First-principles data

Be2C in Fm-3m, no. 225 by PBE+D3 -> isotropic shear modulus 252 GPa, isotropic Young's modulus 543 GPa, isotropic Poisson's ratio 0.0772, elastic constant C11 603 GPa, elastic constant C12 19.4 GPa, elastic constant C13 19.4 GPa [observed: Young's modulus = 310 GPa (fiber or wire), Poisson's ratio = 0.1 (ceramic, 298 K, hot pressed, 92% dense, 90-96% pure)]
AlB2-type CrB2 in P6/mmm, no. 191 by BLYP -> isotropic shear modulus 163 GPa, isotropic Young's modulus 393 GPa, isotropic Poisson's ratio 0.210, elastic constant C11 558 GPa, elastic constant C12 120 GPa, elastic constant C13 82.4 GPa [observed: shear modulus = 175 GPa (single crystal, 300 K, rectangular parallelepiped resonance), Young's modulus = 540 GPa, Poisson's ratio = 0.206 (single crystal, 300 K, rectangular parallelepiped resonance), C11 = 583.7 GPa (single crystal, 300 K, rectangular parallelepiped resonance), C12 = 117.3 GPa (single crystal, 300 K, rectangular parallelepiped resonance), C13 = 119.7 GPa (single crystal, 300 K, rectangular parallelepiped resonance)]